Computed values

Experiment gives MgZn2O3 (alloy, P63mc) a band gap of 3.99 eV (film, optical transmission). Within HSE06@PBE, the (0 1 0) MgZn₂O₃ surface (Imm2, no. 44) (14.5 Å thick) is found to have a theoretical lowest direct band-gap energy E_dir of 3.370 eV.
A neutral vacant hafnium site (6-fold site) in Hf₃Ge₂ (P4/mbm, no. 127) (supercell size: 30 atoms, chemical potential limit: Ge-rich) was studied in PBEsol, where its defect formation energy equals 2.13 eV.
Within PBE0@PBE, the (1 0 0) SnGeO₄ surface (Cmmm, no. 65) (12.9 Å thick) is found to have a theoretical lowest direct band-gap energy E_dir of 3.100 eV.
Within LDA (VWN), a two-dimensional crystal of PtS₂ (platinum disulfide) (P-3m1, no. 164) (layer count 1) is found to have a theoretical lowest direct band-gap energy E_dir of 1.845 eV.
Within PBE, In2Al2SbPAs2 (Pm) is found to have an E_f of -0.29 eV/atom.
the (1 0 0) HfZr₂Ti₃N₆ surface (C2/m, no. 12) (9.3 Å thick) was studied in PET-OMAD-S (machine-learned potential), where its surface energy per unit area equals 2.69 J m-2.
Within PBE+D3(BJ), SeS₃ (P3₁21, no. 152) is found to have a mixing enthalpy (reference states: Se and S, both in space group P3121) of 29.23 meV/atom.
Within PBEsol, the (11-20) O3-sodium cobalt oxide surface (R-3m, no. 166) (8.7 Å thick) is found to have a nearest-neighbor distance averaged over all atoms of 1.974 Å, a slab thickness d between the centres of the outermost atoms of 7.897 Å and a shortest nearest-neighbor distance of 1.820 Å.
Within PBE, a neutral Zr vacancy (next to 3 C and 3 N) in Zr3CN2 (P-3m1) (24-atom cell) is found to have a DOS near EF (about ±0.4 eV) of 0.183 states/eV per atom.
GeCSi₁₀ (Cm, no. 8) was studied in PBE, where its calculated density equals 2.677 g/cm^3, its nearest-neighbor distance averaged over all atoms equals 2.219 Å, its cell parameter a equals 16.39 Å, its b-axis length equals 3.776 Å, its unit-cell parameter c equals 7.529 Å and its conventional unit-cell parameter β equals 103.3 deg.
A two-dimensional crystal of h-gallium telluride (2-layer slab) was studied in PBE+D3+SOC, where its conduction band minimum below the vacuum level equals 4.06 eV.
Within MS2, the (010) surface of Pb5SnSe6 (C2/m) (12.9 Å film) (remark: doubtful: it includes the strain energy of another functional's geometry) is found to have a surface energy per unit area of 0.34 J m-2.
Within LDA, Pd₂PtCo₃O₆ (C2/m, no. 12) is found to have a mean atomic volume of 9.8 Å^3/atom.
zircon-type scandium arsenate was studied in MACE-MPA-0 (machine-learned potential), where its mean atomic volume equals 12.1 Å^3/atom.
A substitutional molybdenum impurity at the tantalum site in TaRu₂Al (P4/mmm, no. 123) (1 in every 8 substituted) was studied in r²SCAN, where its DOS near EF (about ±0.4 eV) equals 0.252 states/eV per atom, its spin polarisation near the Fermi level equals 18.03 %, its total magnetic moment per cell equals 1.886 Bohr magnetons and its largest local spin magnetic moment μ_spin equals 0.952 Bohr magnetons.
The neutral germanium self-interstitial in rhombohedral germanium telluride (32-atom supercell at -1.6% equibiaxial strain parallel to (0001), Te-rich growth conditions) was studied in WC (remark: doubtful: it includes the strain energy of another functional's geometry), where its defect formation energy equals 2.61 eV.